Y2PtAs (Cmcm) / r2SCAN+rVV10 / volume: 23.3 Å³ per atom
ScSm₂N₃ (No. 164) / PBE / volume: 14.7 Å³ per atom
CeSi3 (Pm-3m) / r²SCAN / volume: 18.0 Å³ per atom
Cu₂GdTlF₈ (No. 97) / r²SCAN / volume: 14.7 Å³ per atom
BiNaK₂ (No. 194) / r2SCAN+rVV10 / volume: 38.7 Å³ per atom
Co₂MgSrO₆ (No. 15) / r2SCAN+U / volume: 12.7 Å³ per atom
CsVTe2 (C2/m) / r2SCAN+rVV10 / volume: 38.2 Å³ per atom
Zn₂CaP₂ (No. 164) / r²SCAN / volume: 19.0 Å³ per atom [experiment: volume 19.31 Å³/atom (diffraction)]
FeCs₄S₅ (No. 65) / r2SCAN+rVV10 / volume: 37.6 Å³ per atom
Mn₂CuTlTe₄ (No. 74) / r2SCAN+rVV10 / volume: 26.9 Å³ per atom
FeGe₂AsO₈ (No. 71) / r2SCAN+U / volume: 9.6 Å³ per atom
EuIF (No. 62) / r2SCAN+rVV10 / volume: 26.4 Å³ per atom
SnZnAu₂La₂ (No. 26) / r²SCAN / volume: 24.7 Å³ per atom
Cu2AuZn (P4/nmm) / r²SCAN / volume: 13.5 Å³ per atom
β-tin germanium (No. 141) / PBE / volume: 19.3 Å³ per atom [experiment: Ge (Fd-3m): volume 22.63 Å³/atom (298 K, diffraction)]
Na2LiAlF6 (R-3) / r²SCAN / volume: 10.4 Å³ per atom [experiment: Na2LiAlF6 (P21/c): volume 10.65 Å³/atom (diffraction)]
Ta₂PbCs₂O₇ (No. 166) / r²SCAN / volume: 25.2 Å³ per atom
PtCs₂Sb₂ (No. 63) / HSEsol / volume: 41.2 Å³ per atom
ruthenium tetraoxide (RuO₄) (No. 15) / r²SCAN / volume: 15.6 Å³ per atom
Mg₂Y₂S₅ (No. 63) / r2SCAN+rVV10 / volume: 20.8 Å³ per atom
EuLi₂GeS₄ (No. 121) / r²SCAN / volume: 20.6 Å³ per atom
RuLuB₂ (No. 62) / PBE / volume: 12.0 Å³ per atom [experiment: volume 11.93 Å³/atom (diffraction)]
WCrO₃F (No. 5) / r2SCAN+U / volume: 11.2 Å³ per atom
PdLi₂Cl₄ (No. 64) / HSE06 / volume: 20.7 Å³ per atom
ZrLa₂Te₆ (No. 189) / PBE / volume: 30.0 Å³ per atom
ZnMg₅P₂N₂ (No. 97) / r2SCAN+rVV10 / volume: 14.1 Å³ per atom
Fe₆Mn₂Mg₂As₅ (No. 75) / r²SCAN / volume: 15.2 Å³ per atom
Ag₂MgY (No. 225), no spin / r²SCAN / volume: 21.1 Å³ per atom
MgCs₃Br₅ (No. 140) / r2SCAN+rVV10 / volume: 38.5 Å³ per atom
LuCoGaH2 (P-6m2) / r2SCAN+rVV10 / volume: 11.2 Å³ per atom
SnTiS₃ (No. 12) / r2SCAN+rVV10 / volume: 22.4 Å³ per atom
Ti₃AlRbO₈ (No. 38) / r²SCAN / volume: 14.0 Å³ per atom